Simulation summary

At the DFT (PBEsol) level, Zn₃S₂Se (P3m1) shows a directional harmonic mean hole mass ⟨1/mh*⟩⁻¹ of 0.364 m_e.
According to DFT-LDA, PtS2 (Pa-3) has a DOS within ~0.4 eV of EF of 0.641 states/eV per atom.
According to PBE+D3(BJ), ordered Hf₀.₂Ti₀.₈Se₂ (P3̄m1) (6 GPa) has a unit-cell edge length a of 3.430 Å, a lattice parameter c of 28.13 Å, a density of 6.718 g/cc, an average nearest-neighbor distance of 2.532 Å, a minimum distance from Hf to its nearest neighbors of 2.607 Å and a maximum distance from Hf to its first-shell neighbors of 2.607 Å.
According to vdW-DF, zirconium disilicide (ZrSi₂) (Cmcm) has a DOS within ~0.2 eV of EF of 0.288 states/eV per atom.
At the DFT-LDA level, ordered Si₀.₅Ge₀.₂Sn₀.₃ (Cm) (+2% biaxial strain parallel to (001)) shows a volume per atom of 24 A^3/atom.
At the DFT (PBEsol) level, titanium niobium nitride (TiNb₂N₃) (C2/m) (+1.5% biaxial strain parallel to (001)) shows a unit-cell edge length a of 10.34 Å, a unit cell dimension b of 3.086 Å, a lattice parameter c of 8.639 Å, a density of 7.413 g/cc, an average nearest-neighbor distance of 2.134 Å and a minimum distance from Ti to its nearest neighbors of 2.098 Å.
At the DFT-LDA level, hexagonal Mg₂Ni (-3% strain along [0001], no Poisson relaxation) shows an average nearest-neighbor distance of 2.565 Å, a minimum distance from Ni to its nearest neighbors of 2.538 Å and a maximum distance from Ni to its first-shell neighbors of 2.615 Å.
At the SevenNet-l3i5 (machine-learned potential) level, copper tin oxide (Cu₂SnO₄) (Fd3̄m) shows a lowest zone-center optical phonon frequency (negative if imaginary) of 41.33 cm⁻¹.
According to SevenNet-0 (machine-learned potential), tantalum dioxide fluoride (TaO₂F) (P4/mmm) has a ΔHf of -2.9 eV atom⁻¹.
At the revPBE+D3(BJ) level, Ba₂Ag₂CSe (P6̄m2) (remark: doubtful) shows a DOS within ~0.2 eV of EF of 0.101 states/eV per atom.
According to MACE-MPA-0 (machine-learned potential), tetragonal lanthanum oxide fluoride (-3.6% [110] uniaxial strain) has an E_strain of 11.40 meV atom⁻¹ and a uniaxial tensile stress (negative in compression) of -6.206 GPa.
According to DFT (PBEsol), Mg7Sn (P-6m2) (on the lattice of Mg7Al) has an average nearest-neighbor distance of 3.092 Å and an avg. NN distance at the Sn site (12 neighbors) of 3.134 Å.
At the rev-vdW-DF2 level, tetragonal WSi2 (I4/mmm) (-2% uniaxial strain along [100]) (remark: without LO-TO splitting) shows a top zone-centre optical mode of 439 cm⁻¹. As measured, WSi2 (I4/mmm) has a highest zone-centre phonon of 450 cm⁻¹ (film, Raman scattering).
At the WC+SOC level, cobalt platinum silicide (CoPtSi₄) (P4/mmm) shows a DOS within ~0.2 eV of EF of 0.216 states/eV per atom.
According to DFT (PBEsol), Fe₅B₂Ge (I4/mcm) (in the unit cell of Fe₅B₂Si) has a magnetic moment per atom of 1.1 μ_B/atom.
At the r2SCAN meta-GGA level, ordered Sn₀.₅Ge₀.₅ (P6₃/mmc) shows a volume per atom of 24 A^3/atom.
At the DFT (PBE) level, magnesium gadolinium germanide (MgGd₂Ge₂) (P4/mbm) (-0.75% [001] uniaxial strain) shows a volume per atom of 23 A^3/atom. Measurements on unstrained MgGd2Ge2 (P4/mbm) find a volume of 22.77 Å³/atom (diffraction).
At the GFN1-xTB (tight binding) level, lead tin telluride (Pb₄SnTe₅) (C2/m) ((100) plane strained biaxially by +1%, remaining dimensions unchanged) shows an E_strain of 4.143 meV atom⁻¹ and a half-trace of the in-plane stress tensor (compression negative) of 2.240 GPa.
At the revPBE level, GeBi2Se2Te2 (I-4m2) shows a calculated band gap of 0.0 eV.
According to DFT (PBEsol), iridium palladium nickel germanide (Ir₂PdNiGe₄) (Pm) has a DOS within ~0.2 eV of EF of 0.234 states/eV per atom.
At the PBE+U level, VSbO₃ (Cc) shows a magnetic moment per atom of 0.4 μ_B/atom.
At the PET-OMAD-S (machine-learned potential) level, Cs6OCl4 (R-3c) (-0.8% uniaxial strain along [11-20]) shows a volume per atom of 37 A^3/atom. Experimentally, unstrained Cs6OCl4 (R-3c) has a volume of 38.18 Å³/atom (diffraction).
At the DFT (PBE) level, trinickel nitride (Ni₃N) (P6₃22) (-1% biaxial strain parallel to (0001)) shows a DOS within ~0.2 eV of EF of 0.610 states/eV per atom, an E_strain of 1.710 meV atom⁻¹ and a half-trace of the in-plane stress tensor (compression negative) of -2.714 GPa.
According to r2SCAN meta-GGA, a two-dimensional (2D) nanosheet of hafnium vanadium selenide (Hf₃VSe₈) (under an in-plane biaxial strain of +1.6%) (remark: doubtful) has a workfunction of 5.4 eV.